## SrHN (space group Cmcm), (010) surface, 12.6 Å film
TM results
surface energy per unit area: 0.68 J m-2

## CdHg3SeTe3 (space group R3m), As(Se), 1 in 4
DFT-LDA results
remark: doubtful: it includes the strain energy of another functional's geometry
substitution energy: 0.94 eV

## VCu2 intermetallic (space group P6/mmm), (10-10) surface, 14.3 Å film
r²SCAN+rVV10 results
remark: doubtful: it includes the strain energy of another functional's geometry
surface energy per unit area: 2.86 J m-2

## hexagonal Na3P (space group P63/mmc), neutral P vacancy, 24-atom cell
DFT (PBEsol) results
computed largest energy gap near the Fermi level: 0.739 eV
computed energy separation between the highest filled and lowest empty states: 0.000 eV

## Mg2GeSiAs4 (space group I-4)
MS1 results
remark: doubtful
electron effective mass m*: 0.55 mₑ

## Mg2Zr2Ti intermetallic (space group I4/mmm)
DFT (PBEsol) results
lowest zone-center optical phonon frequency (negative if imaginary): 97.94 cm⁻¹

## platinum nickel arsenide Pt5NiAs (space group Pmmm), Pb(As), 1 in 4
DFT (r2SCAN) results
N(E) within ~0.4 eV of EF: 0.856 states/eV per atom
total spin magnetic moment of the cell: 0.000 μ_B
maximum spin magnetic moment on a single atom: 1.106 μ_B

## V2MoAu, (100) film, about 9 Å thick (on the ordered crystal's own axes), with Cu for the outermost Au
DFT (PBEsol) results
work function φ: 3.87 eV

## LaSc2Rh9 intermetallic (space group C2/m), Co(Rh) (12-fold site), 1 in 27
DFT (PBEsol) results
a-axis length: 8.914 Å
b-axis lattice constant: 5.177 Å
lattice constant c: 9.018 Å
⟨dNN⟩ (dopant site, 12-fold coordination): 2.783 Å
relative variation of the volume per atom: -0.533 %

## RuSbAs (space group P21/c), (100) surface, 10.8 Å film
HISS+SOC results
computed bandgap energy: 0.00 eV

## Hf2CN (space group R3m), neutral N(C), 28-atom cell
DFT (PBEsol) results
N(E) within ~0.4 eV of EF: 0.319 states/eV per atom

## Hf3Te2 (space group I4/mmm), S substituting for Te, 10% S
rVV10 results
N(E) within ~0.4 eV of EF: 0.616 states/eV per atom

## zinc vanadium fluoride ZnVF5 (space group C2/c), neutral Zn(i), 28-atom cell
DFT (r2SCAN) results
maximum host-atom displacement: 0.488 Å

## Al4SnSiSe2 (space group I-4)
hybrid DFT (HSE06) results
polycrystalline shear modulus in the Voigt-Reuss-Hill approximation: 31.47 GPa
isotropic Young's modulus in the Voigt–Reuss–Hill (VRH) scheme: 80.01 GPa
excess enthalpy over a mechanical mixture of I-42d Al2SiSe and I-42d Al2SnSe: 12.08 meV per atom
Poisson's ratio (Hill): 0.271
polycrystalline longitudinal sound velocity: 5.412 km/s
polycrystalline shear wave velocity: 3.033 km/s

## platinum silver silicide Pt5AgSi (space group P4/mmm), neutral V(Si), 28-atom cell
TM results
N(E) within ~0.4 eV of EF: 0.764 states/eV per atom

## Ca2ZnNSb (space group P4/mmm)
DFT (PBEsol) results
elastic tensor component C33: 136.5 GPa
elastic tensor component C44: 60.90 GPa
Poisson's ratio (Hill): 0.218
polycrystalline longitudinal sound velocity: 5.319 km/s
polycrystalline shear wave velocity: 3.192 km/s
Debye temperature ΘD from the average sound velocity: 390.1 K

## barium molybdenum oxide Ba3MoO6 (space group C2/m), (010) surface, 12.1 Å film
HISS results
remark: doubtful: the cells may differ in a second way, such as a distortion that only some of them made, so their differences needn't come from the stated change
VBM depth below vacuum: 5.98 eV

## HfSnGe2O8 (space group Pm), F substituting for O (site 6 of 8), 1 in 32
DFT (r2SCAN) results
substitution energy: 0.44 eV

## FrLiZnPo2 (space group I-4m2), (100) surface, 9.1 Å film
HISS results
EA: 3.02 eV

## V3PN (space group Cmcm)
DFT (r2SCAN) results
N(E) within ~0.2 eV of EF: 0.655 states/eV per atom

## SrAu2ZnSn intermetallic (space group I-4m2), (100) surface, 6.6 Å film
DFT-LDA results
remark: doubtful
N(E) within ~0.2 eV of EF: 0.506 states/eV per atom

## Y2NbIr3 intermetallic (space group P63/mmc), Ta(Nb), 1 in 6
DFT (r2SCAN) results
a-axis length: 5.610 Å
lattice constant c: 8.247 Å
⟨dNN⟩ (dopant site, 6-fold coordination): 2.650 Å
relative variation of the volume per atom: 0.001 %

## Cd2Zn2Se3Te (space group Pm), neutral Te(Cd) (site 3 of 4), 32-atom cell
r²SCAN+D4 results
remark: doubtful: the moment doesn't fit the electron count, so bands are partly filled on this k-mesh
total spin magnetic moment of the cell: 1.818 μ_B
maximum spin magnetic moment on a single atom: 0.621 μ_B

## niobium nitride Nb4N5 (space group I4/m)
DFT (PBEsol) results
cell volume per atom: 11.0 Å3/atom
expt.: volume 11.28 Å³/atom (diffraction)

## chalcopyrite CuInS2 (space group I-42d)
GAM results
computed largest energy gap near the Fermi level: 0.507 eV
computed energy separation between the highest filled and lowest empty states: 0.507 eV
expt.: band gap 1.5 eV (chalcopyrite, 298 K)

## Zr2PdAl (space group P4/mmm), (110) surface, 8.5 Å film
DFT (r2SCAN) results
average nearest-neighbour interatomic distance: 2.840 Å
distance between the top and bottom atomic planes of the slab: 6.515 Å
closest atom–atom distance: 2.807 Å

## Pd4MgAl3 intermetallic (space group Im-3m)
DFT (r2SCAN) results
formation enthalpy: -0.88 eV atom⁻¹

## Bi2O2S (space group Pnnm), (001) surface, 7.6 Å film
HISS results
computed bandgap energy: 2.76 eV

## Zr2Sn intermetallic (space group Pnma), (001) surface, 4.6 Å film
DFT-LDA results
N(E) within ~0.2 eV of EF: 1.228 states/eV per atom

## Na2TiTeO6 (space group R-3), (11-20) surface, 8.1 Å film
N12 results
VBM depth below vacuum: 6.50 eV

## ilmenite CdSnO3 (space group R-3), Y(Sn), 1 in 8
DFT (PBEsol) results
total spin magnetic moment of the cell: 1 μ_B
maximum spin magnetic moment on a single atom: 0.088 μ_B

## Zr2Fe3Si (space group P63/mmc), (10-10) surface, 8.5 Å film
HISS results
work function φ: 3.72 eV